Simulation summary

Task: estimate the r²SCAN result for MoTa3 [Immm].
Answer: unit cell dimension a 3.241 angstrom, unit-cell edge length b 4.634 angstrom and c-axis lattice parameter 9.247 angstrom

Q: What does r²SCAN give for HgCd2S3 [Cm]?
A: The unit cell dimension a is 15.38 angstrom, the unit-cell edge length b is 4.176 angstrom and the c-axis lattice parameter is 9.919 angstrom.

Task: estimate the r²SCAN result for Pb substituting for Al in RuAl2 [Fddd] (1 in 32).
Answer: unit cell dimension a 4.735 angstrom, unit-cell edge length b 8.034 angstrom, c-axis lattice parameter 8.823 angstrom, ⟨d⟩ from the doped site to its 10 NNs 2.755 angstrom and atomic volume change ΔΩ/Ω0 1.750 %

Q: What does r²SCAN give for N on the O site (2-fold site) in BiO2 [Pnna] (1 out of 32)?
A: The unit cell dimension a is 5.766 angstrom, the unit-cell edge length b is 12.10 angstrom, the c-axis lattice parameter is 5.115 angstrom, the ⟨d⟩ from the doped site to its 2 NNs is 2.203 angstrom and the atomic volume change ΔΩ/Ω0 is -0.134 %.

Task: estimate the r²SCAN result for SnAlAu2Ba [P4/nmm].
Answer: unit cell dimension a 4.787 angstrom and c-axis lattice parameter 10.71 angstrom

Q: What does HSE give for CdAg2SiS2Te2 [Fmm2]?
A: The unit cell dimension a is 8.244 angstrom, the unit-cell edge length b is 8.653 angstrom, the c-axis lattice parameter is 12.07 angstrom, the ρ_calc is 5.212 g/cm3, the mean nearest-neighbor separation is 2.411 angstrom and the mean interatomic distance between silver and its 4 nearest neighbouring atoms is 2.683 angstrom.

Q: What does r²SCAN give for Zn2MgO3 [Pmn2_1]?
A: The unit cell dimension a is 3.225 angstrom, the unit-cell edge length b is 9.646 angstrom and the c-axis lattice parameter is 4.554 angstrom.

Q: What does r²SCAN give for CuSr2O2ClI [I4mm]?
A: The unit cell dimension a is 3.993 angstrom, the c-axis lattice parameter is 18.26 angstrom, the ρ_calc is 4.942 g/cm3, the mean nearest-neighbor separation is 2.486 angstrom and the mean interatomic distance between chlorine and its 5 nearest neighbouring atoms is 2.993 angstrom.

Q: What does r²SCAN give for P on the Se site (6-fold site) in ZrPbK2Se4 [P2/m] (1 out of 16)?
A: The unit cell dimension a is 7.377 angstrom, the unit-cell edge length b is 4.131 angstrom, the c-axis lattice parameter is 7.899 angstrom, the ⟨d⟩ from the doped site to its 6 NNs is 3.012 angstrom and the atomic volume change ΔΩ/Ω0 is -0.977 %.

Task: estimate the r²SCAN result for Sn on the Fe site in FeSi [Pm-3m] (x_Sn = 12.5%).
Answer: unit cell dimension a 2.848 angstrom, ⟨d⟩ from the doped site to its 8 NNs 2.659 angstrom and atomic volume change ΔΩ/Ω0 13.93 %

Task: estimate the GGA-PBEsol result for Sr on the Na site in UNa2O4 [Pbam] (1 out of 8).
Answer: unit cell dimension a 5.765 angstrom, unit-cell edge length b 9.881 angstrom, c-axis lattice parameter 3.494 angstrom, ⟨d⟩ from the doped site to its 7 NNs 2.514 angstrom and atomic volume change ΔΩ/Ω0 2.690 %

Q: What does r²SCAN give for CoRhP [P4/nmm]?
A: The unit cell dimension a is 3.515 angstrom, the c-axis lattice parameter is 5.708 angstrom, the ρ_calc is 9.082 g/cm3, the mean nearest-neighbor separation is 2.221 angstrom and the closest atom–atom distance is 2.213 angstrom.

Q: What does GGA-PBEsol give for SnAg2GeBr6 [R3]?
A: The unit cell dimension a is 7.156 angstrom and the c-axis lattice parameter is 19.50 angstrom.

Q: What does GGA-PBEsol give for Al on the Ni site (next to 6 Cu and 6 Ni) in Cu2NiCo [P3m1] (x_Al = 12.5%)?
A: The unit cell dimension a is 2.484 angstrom, the c-axis lattice parameter is 16.33 angstrom, the ⟨d⟩ from the doped site to its 12 NNs is 2.505 angstrom and the atomic volume change ΔΩ/Ω0 is 0.829 %.

Q: What does r²SCAN give for Zr on the Ti site (site 4 of 4) in Ti7HfN8 [C2/m] (1 out of 21)?
A: The unit cell dimension a is 6.073 angstrom, the unit-cell edge length b is 8.590 angstrom, the c-axis lattice parameter is 6.082 angstrom, the ⟨d⟩ from the doped site to its 6 NNs is 2.190 angstrom and the atomic volume change ΔΩ/Ω0 is 1.319 %.

Q: What does rev-vdW-DF2 give for GeSb2S4 [R3m]?
A: The unit cell dimension a is 3.864 angstrom and the c-axis lattice parameter is 37.73 angstrom.

Q: What does r²SCAN give for YScTe [P4/nmm]?
A: The unit cell dimension a is 4.244 angstrom, the c-axis lattice parameter is 8.356 angstrom, the ρ_calc is 5.769 g/cm3, the mean nearest-neighbor separation is 3.051 angstrom and the closest atom–atom distance is 3.001 angstrom.

Q: What does r²SCAN give for Mn on the Fe site (next to 8 Fe) in IrFe3 [Fm-3m] (1 out of 24)?
A: The unit cell dimension a is 5.892 angstrom, the ⟨d⟩ from the doped site to its 8 NNs is 2.589 angstrom and the atomic volume change ΔΩ/Ω0 is 0.548 %.

Task: estimate the r²SCAN result for V2NiS4 [C2/m].
Answer: unit cell dimension a 12.15 angstrom, unit-cell edge length b 3.232 angstrom, c-axis lattice parameter 5.839 angstrom, ρ_calc 4.654 g/cm3, mean nearest-neighbor separation 2.316 angstrom and β (conventional cell) 116.0 degrees

Q: What does r²SCAN give for Y substituting for Sn in alpha-Sn [Fd-3m] (1 in 32)?
A: The unit cell dimension a is 6.603 angstrom, the ⟨d⟩ from the doped site to its 4 NNs is 2.998 angstrom and the atomic volume change ΔΩ/Ω0 is 1.646 %.

Task: estimate the r²SCAN result for Ru substituting for W in D019 WIr3 [P63/mmc] (1 in 6).
Answer: unit cell dimension a 5.505 angstrom, c-axis lattice parameter 4.386 angstrom, ⟨d⟩ from the doped site to its 12 NNs 2.733 angstrom and atomic volume change ΔΩ/Ω0 -0.369 %

Task: estimate the r²SCAN result for Mn6YGe6 [P6/mmm].
Answer: unit cell dimension a 5.164 angstrom, c-axis lattice parameter 8.184 angstrom, ρ_calc 7.505 g/cm3, mean nearest-neighbor separation 2.550 angstrom and closest atom–atom distance 2.518 angstrom
As measured, it has a = 5.233, c = 8.153 Å.

Task: estimate the r²SCAN result for InAl3AsSb3 [P1].
Answer: unit cell dimension a 4.346 angstrom, unit-cell edge length b 7.510 angstrom and c-axis lattice parameter 7.530 angstrom

Task: estimate the r²SCAN+D3(BJ) result for WSeTe [C2/m].
Answer: unit cell dimension a 14.97 angstrom, unit-cell edge length b 3.356 angstrom, c-axis lattice parameter 6.235 angstrom, ρ_calc 9.100 g/cm3, mean nearest-neighbor separation 2.612 angstrom and β (conventional cell) 114.6 degrees